How well do first-principles methods describe alpha-SnWO4?

Volume
- calculated, r2SCANh: 13.71 Å³/atom
- calculated, DFT (LDA): 13.09 Å³/atom
- calculated, MACE-MPA-0+D3(BJ) (machine-learned potential): 14.11 Å³/atom
- calculated, DFT-HSE06: 13.87 Å³/atom
- calculated, PET-OMAD-S+D3(BJ) (machine-learned potential): 13.19 Å³/atom
- calculated, DFT-PBEsol: 13.6 Å³/atom
- calculated, r2SCAN+rVV10: 13.54 Å³/atom
- calculated, CHGNet 0.3.0 (machine-learned potential): 14.44 Å³/atom
- calculated, r2SCAN+SOC: 13.76 Å³/atom
- calculated, HSEsol: 13.37 Å³/atom
- calculated, r2SCAN+U: 13.76 Å³/atom
- calculated, DFT-r2SCAN: 13.78 Å³/atom
- calculated, PET-OMat-S (machine-learned potential): 14.27 Å³/atom
- calculated, PET-OMAD-S (machine-learned potential): 13.56 Å³/atom
- lab: 13.65 Å³/atom (diffraction)

Bulk modulus
- calculated, DFT-r2SCAN: 82 GPa
- calculated, r2SCAN+U: 84 GPa
- calculated, DFT (LDA): 94 GPa
- calculated, r2SCAN+rVV10: 89 GPa
- lab: 73.6 GPa (synchrotron powder XRD in a diamond-anvil cell)

Highest zone-center phonon (calculated without LO-TO splitting)
- calculated, DFT-PBEsol: 951.9 cm⁻¹
- calculated, PET-OMAD-S (machine-learned potential): 944.2 cm⁻¹
- calculated, PET-OMat-S (machine-learned potential): 901.5 cm⁻¹
- calculated, DFT-r2SCAN: 975.2 cm⁻¹
- calculated, r2SCANh: 997 cm⁻¹
- calculated, DFT-HSE06: 999.1 cm⁻¹
- lab: 778 cm⁻¹ (powder, micro-Raman spectroscopy)

Band gap
- calculated, DFT-r2SCAN: 1.54 eV
- calculated, DD-r2SCANH: 2.72 eV
- calculated, GW (G₀W₀@r2SCAN): 2.60 eV
- calculated, DFT-PBE: 1.15 eV
- calculated, G0W0 with spin-orbit coupling: 2.52 eV
- calculated, PBE0: 2.84 eV
- calculated, AM05: 0.96 eV
- calculated, DFT-PBEsol: 0.86 eV
- calculated, QSGW: 2.96 eV
- calculated, r2SCAN+SOC: 1.46 eV
- calculated, DFT-HSE06: 2.11 eV
- calculated, DFT (LDA): 0.79 eV
- calculated, GW (G₀W₀@HSE06): 2.77 eV
- calculated, MS2: 1.36 eV
- lab: 1.7 eV (α, orthorhombic)